First-principles data

Ca26AuS27 (I4/mmm) by DFT (r2SCAN) -> formation energy per atom -2.34 eV per atom
barium bismuth aluminum oxide (Ba2BiAlO6) (No. 225) by DFT (r2SCAN) -> formation energy per atom -2.45 eV per atom
PbCu2SiS4 (No. 152) by r2SCAN+rVV10 -> formation energy per atom -0.59 eV per atom
lithium aluminum telluride (Li3AlTe3) (No. 1) by r2SCAN+rVV10 -> formation energy per atom -0.94 eV per atom
half-Heusler MnNiSb (No. 216) by DFT (r2SCAN) -> formation energy per atom -0.38 eV per atom
Cd(H2PO2)2 (C2/c) by r2SCAN+rVV10 -> formation energy per atom -1.20 eV per atom
hafnium zirconate (No. 2) by DFT (r2SCAN) -> formation energy per atom -3.77 eV per atom
KCuTe (P-6m2) by r2SCAN+rVV10 -> formation energy per atom -0.68 eV per atom
intermetallic BaSrPt (No. 160) by DFT (r2SCAN) -> formation energy per atom -0.70 eV per atom
lutetium rhenium carbide (LuRe2C2) (No. 63) by DFT (r2SCAN) -> formation energy per atom -0.11 eV per atom
actinium ruthenium antimonide (AcRuSb2) (No. 129) by DFT (r2SCAN) -> formation energy per atom -0.76 eV per atom
copper scandium selenide (CuScSe2) (No. 156) by DFT (r2SCAN) -> formation energy per atom -1.28 eV per atom
W3ReGeAs5 (No. 8) by DFT (r2SCAN) -> formation energy per atom -0.10 eV per atom
LaMo2Si2C (No. 123) by DFT (r2SCAN) -> formation energy per atom -0.51 eV per atom
tantalum niobium mercury carbide (Ta4Nb2Hg2C3) (No. 166) by DFT (r2SCAN) -> formation energy per atom -0.50 eV per atom
MgAlCH (P3m1) by DFT (r2SCAN) -> formation energy per atom -0.14 eV per atom
Mn2Co2NiSb2 (P-4m2) by DFT (r2SCAN) -> formation energy per atom -0.21 eV per atom
rubidium lead telluride (Rb2PbTe2) (No. 62) by r2SCAN+rVV10 -> formation energy per atom -0.88 eV per atom
GdOSe (No. 139) by DFT (r2SCAN) -> formation energy per atom -2.74 eV per atom
ThRh2Ge2 (I4/mmm) by DFT (r2SCAN) -> formation energy per atom -0.92 eV per atom
intermetallic Sr2Y2Cu13 (No. 166) by DFT (PBE) -> formation energy per atom -0.11 eV per atom
intermetallic Au6In3Pb (No. 164) by DFT (r2SCAN) -> formation energy per atom -0.17 eV per atom
intermetallic Ti2CuCd (No. 99) by DFT (PBEsol) -> formation energy per atom -0.09 eV per atom
rutile-type ZrO2 (P42/mnm) by r2SCAN+rVV10 -> formation energy per atom -3.73 eV per atom; vs measured: ZrO2 (P21/c): formation enthalpy -1101 kJ/mol (at 298.15 K)